compound & symmetry & case & functional & remark & ω_max(Γ) [1/cm] & experimental value \\
\hline
cubic GaN & - & +2.4% (110) biaxial strain, out-of-plane dimension fixed & PW91 & without LO-TO splitting & 525 & unstrained GaN (F-43m): highest zone-centre phonon = 552 cm⁻¹ \\
Sc4InN5 & R-3m & - & PBEsol & without LO-TO splitting & 638 & - \\
MoRu11 intermetallic & R32 & - & GFN1-xTB (tight binding) & without LO-TO splitting & 193 & - \\
HfTe2 & P63/mmc & - & rev-vdW-DF2 & without LO-TO splitting & 183 & - \\
Cd2AsCl & P3m1 & - & PBE+D3(BJ) & without LO-TO splitting & 208 & - \\
antiperovskite Ca3PbO & Pm-3m & - & LDA & without LO-TO splitting & 315 & - \\
SiO2 & P3_121 & - & rigid-ion Morse (force field) & without LO-TO splitting & 1052 & highest zone-centre phonon = 1157 cm⁻¹ (1.5 K, infrared reflectivity fit) \\
HgBr2 (mercury bromide) & - & two-dimensional crystal & r2SCAN & without LO-TO splitting & 165 & - \\
InAs & Fm-3m & on the lattice of InSb & PBEsol & without LO-TO splitting & 38 & unstrained InAs (F-43m): highest zone-centre phonon = 217 cm⁻¹ (at room temperature, by Raman scattering) \\
CuAu-ordered InGaSb2 & P-4m2 & +2.4% uniaxial strain along [100] & PBE & without LO-TO splitting & 195 & - \\
NaAlSi (sodium aluminum silicide) & P4/nmm & ε_biax = +1% in the (110) plane & r2SCAN & without LO-TO splitting & 410 & - \\
Cu2InScO4 & P-3m1 & - & PBE & without LO-TO splitting & 700 & - \\
3R-CuInO2 & - & ε_biax = +2.25% in the (0001) plane & PW91 & without LO-TO splitting & 621 & unstrained CuInO2 (3-layer polytype, R-3m): highest zone-centre phonon = 678 cm⁻¹ (powder, Raman) \\
MgScAlO4 & R3m & - & PBE & without LO-TO splitting & 701 & MgScAlO4 (alloy, R-3m): highest zone-centre phonon = 840 cm⁻¹ (polarised Raman scattering) \\
ordered In0.5Ga0.5S0.5Se0.5 & P-3m1 & ε_biax = +1.2% in the (0001) plane & PBE+D3(BJ) & without LO-TO splitting & 297 & - \\
Al6P5As & P3m1 & +2% biaxial strain in the (0001) plane & PBEsol & without LO-TO splitting & 462 & - \\
PbSb2O6 & P-31m & +2.4% (10-10) biaxial strain, out-of-plane dimension fixed & r2SCAN & without LO-TO splitting & 635 & - \\
NaBiZr2O6 (sodium bismuth zirconium oxide) & Pmm2 & - & SevenNet-l3i5 (machine-learned potential) & without LO-TO splitting & 734 & - \\
GaB4N3As2 & Cm & - & GFN1-xTB (tight binding) & doubtful: it relaxed to a cell whose proportions differ from the given one's by over 8%; without LO-TO splitting & 1180 & - \\
Ag2In2Si (silver indium silicide) & Cm & - & PET-OMAD-S (machine-learned potential) & without LO-TO splitting & 198 & - \\
Zn6S2SeTe3 & Cm & - & SevenNet-0 (machine-learned potential) & without LO-TO splitting & 247 & - \\
NaLi2Te3 (sodium lithium telluride) & P-62m & - & MACE-MPA-0 (machine-learned potential) & without LO-TO splitting & 237 & - \\
PbPN3 & Amm2 & - & MACE-MPA-0 (machine-learned potential) & without LO-TO splitting & 954 & - \\
ordered In0.5Ga0.25Al0.25P & P-4m2 & - & SevenNet-l3i5 (machine-learned potential) & without LO-TO splitting & 402 & - \\